Sc₂GaAl in Cmcm by r2SCAN meta-GGA => V/N 19 Å³/atom
LaEuOF₃ in P4/nmm by r2SCAN meta-GGA => V/N 16 Å³/atom
Zr₂W₃C₅ in P6₃/mmc by r2SCAN meta-GGA => V/N 11 Å³/atom
Pd₂ZnAl in Fm3̄m by r2SCAN meta-GGA => V/N 14 Å³/atom
bromine monofluoride in Cmc2₁ by r2SCAN+rVV10 => V/N 22 Å³/atom
Cu2O(SO4) in P-1 by r2SCAN+rVV10 => V/N 12 Å³/atom [measured: Cu2O(SO4) (C2/m): volume 11.94 Å³/atom (diffraction)]
TmLuS₃ in R3 by r2SCAN meta-GGA => V/N 25 Å³/atom
RbLuHfO₄ in Pnma by HSEsol => V/N 14 Å³/atom
AgCuNiF₆ in Pc by r2SCAN+U => V/N 12 Å³/atom
Pd₆HgAl in P4/mmm by r2SCAN meta-GGA => V/N 15 Å³/atom
Sr₂AuIn₇ in P4mm by r2SCAN meta-GGA => V/N 28 Å³/atom
vanadium monoxide in Fm3̄m by PBE+U => V/N 10 Å³/atom [measured: volume 8.74 Å³/atom (diffraction)]
Li₃AlSb₂ in I4̄2d by DFT (PBE) => V/N 23 Å³/atom
In₂Th₃I₁₄ in C2 by r2SCAN+rVV10 => V/N 41 Å³/atom
ScMn3B2 in P6/mmm by r2SCAN meta-GGA => V/N 11 Å³/atom
manganese distannide in I4/mcm by DFT (PBE) => V/N 20 Å³/atom [measured: volume 20.13 Å³/atom (diffraction)]